{"formula": "Ti2WCo3Al3", "sg": "Amm2", "xc": "PET-OMat-S (machine-learned potential)", "maximum zone-centre vibrational frequency of the computational cell [1/cm]": 417.7}
{"formula": "wurtz-stannite Ag2CdSiS4", "case": "Nb dopant on an Ag site (NbAg), 1 in 8", "xc": "TPSSh", "remark": "doubtful: the moment doesn't fit the electron count, so bands are partly filled on this k-mesh", "calculated largest gap near E_F [eV]": 0.702, "calculated E_gap (HOMO-LUMO) [eV]": 0.000, "total spin moment m_s of the cell [μ_B]": 3.75, "largest atomic spin magnetic moment [μ_B]": 2.069, "observed": "undoped Ag2CdSiS4 (Pmn21): band gap 2.56 eV (powder, diffuse reflectance)"}
{"formula": "IrRhCo2(100)", "sg": "I-4m2, #119", "case": "3.6 Å film", "xc": "PBEsol", "density of states within about 0.2 eV of the Fermi energy [states/eV per atom]": 1.642, "DOS spin polarization near E_F [%]": -30.84, "largest atomic spin magnetic moment [μ_B]": 1.919}
{"formula": "KNa2VO4", "case": "film, in (100) orientation,, about 14 Å thick (on the ordered crystal's own axes)", "xc": "HSE12", "conduction band minimum below the vacuum level [eV]": 2.04}
{"formula": "RbSe", "sg": "P31m, #157", "case": "Te dopant on a Se site (TeSe) (site 2 of 2), 1 in 18", "xc": "PBEsol", "substitution energy [eV]": 0.26}
{"formula": "NaLiRaSnSe4", "sg": "I-4, #82", "xc": "MS-PBEl", "direction-averaged hole mass m_h (harmonic mean) [m_0]": 1.281, "E_mix (ref. Li2RaSnSe4 and Na2RaSnSe4, both I-42m) [meV/atom]": -8.527}
{"formula": "ScRuNiSi2", "sg": "I-4m2", "xc": "PBEsol", "bulk modulus B_0 [GPa]": 171}
{"formula": "TiSbSe4", "sg": "C2/m", "case": "sheet, 2 layers", "xc": "rVV10", "E_vac − E_F [eV]": 5.80}
{"formula": "NaSr4B3N6", "sg": "Im-3m", "case": "neutral B-on-N antisite, 28-atom cell", "xc": "r2SCAN", "average outward movement of the atoms coordinating the defect site [angstrom]": 0.318, "maximum host-atom displacement Δr_max [angstrom]": 0.318}
{"formula": "Sr2AgCu3Sb4", "sg": "P-4m2, #115", "case": "neutral missing Sb atom (VSb) (site 1 of 3), 30-atom cell", "xc": "r2SCAN", "density of states within about 0.4 eV of the Fermi energy [states/eV per atom]": 0.296}
{"formula": "LaSnBi2", "sg": "P4/mmm", "case": "neutral Bi interstitial, 32-atom cell, from the pure elements", "xc": "WC", "remark": "doubtful: it includes the strain energy of another functional's geometry", "ΔE_f [eV]": 1.50}
{"formula": "CaMg4Ag2", "sg": "P42/mnm, #136", "xc": "PET-OMAD-S (machine-learned potential)", "heat of formation [eV per atom]": -0.19}